DFT results

intermetallic La₅RuSn₂, (010)-oriented film, about 12 Å thick, orientation given in the ordered crystal's axes, with yttrium in place of the outermost lanthanum / DFT (PBEsol) / computed band gap: 0.0 eV
Nb₄AlC₃ MAX phase / vdW-DF3-opt2 / density of states within about 0.4 eV of the Fermi level: 0.321 states/eV per atom
intermetallic Mg₃Ir₂PdIn₃ (P6̄2m) / HSE06 hybrid DFT / computed band gap: 0.0 eV
Al (R-3m), (10-10) surface, 10.7 Å film / r2SCAN meta-GGA / mean distance to the nearest neighbour: 2.781 Å / distance between the film's outermost nuclei: 9.668 Å / shortest distance between two atoms: 2.715 Å
tantalum(V) oxide (Ta₂O₅) (Pmmn), Ce_Ta defect, 12.5% Ce doping / HSE06 hybrid DFT / computed widest gap near the Fermi level: 2.705 eV / computed gap between filled and empty levels: 0.000 eV [lab value: undoped Ta2O5 (Amm2): band gap 4.0 eV (powder, diffuse reflectance)]
ordered Al₀.₅Ga₀.₅ (Amm2), Si_Al defect (next to 8 Al and 2 Ga), 1 out of 15 / r2SCAN meta-GGA / substitution energy: 0.4 eV
intermetallic MoNiAu₂ (P4mm), (110) facet, 5.8 Å thick / r2SCAN meta-GGA / work function: 4.8 eV
Ta4W3 (Cm), (010) surface, 6.4 Å film / HSEsol / computed band gap: 0.0 eV
Zr2TiRuN4 (P21/m) / DFT (PBEsol) / volume: 11 Å³ per atom
Nb5Te4 (I4/m), Ga substituting for Nb (12-fold site), 1 in 25 / r2SCAN+D3(BJ)-ATM / substitution energy: 0.3 eV
zirconium cobalt nickel silicide (Zr₂CoNi₃Si₄) (P4̄m2), Co_Zr⁰ defect, calculated in a cell of 40 atoms / r2SCAN meta-GGA / density of states within about 0.4 eV of the Fermi level: 0.363 states/eV per atom / spin polarisation near the Fermi level: 10.19 % / net spin moment of the cell: 6.237 μB / largest spin moment on one atom: 2.021 μB
La4Ag2O (I4/mmm) / HSE06 hybrid DFT / computed band gap: 0.0 eV